| compound | space group | system | functional | volume [Å³/atom] | measured |
|---|---|---|---|---|---|
| BiIr2NbS8 | Pmn2_1, orthorhombic | +1% (001) biaxial strain | r2SCAN+D3(BJ) | 20.8 | - |
| LaEuP2O8 | I-4m2 | +2% biaxial strain in the (110) plane | DFT (PBEsol) | 13.2 | - |
| C3N3NbTi5 | P3m1, trigonal | ε_[1-100] = -2%, uniaxial | DFT (PBE) | 10.0 | - |
| B2 MgAg | Pm-3m | - | DFT (PBE) | 18.5 | volume 16.85 Å³/atom (diffraction) |
| In4N3P | P-43m, cubic | - | WC | 17.6 | - |
| W4S3Se5 | P3m1 | +2% biaxial strain in the (0001) plane | GFN1-xTB (tight binding) | 18.7 | - |
| BN2Sb | R3m, rhombohedral | - | DFT (LDA) | 10.5 | - |
| α-silicon nitride | - | -1.5% (11-20) biaxial strain | GFN1-xTB (tight binding) | 11.2 | unstrained Si3N4 (P31c): volume 10.49 Å³/atom (diffraction) |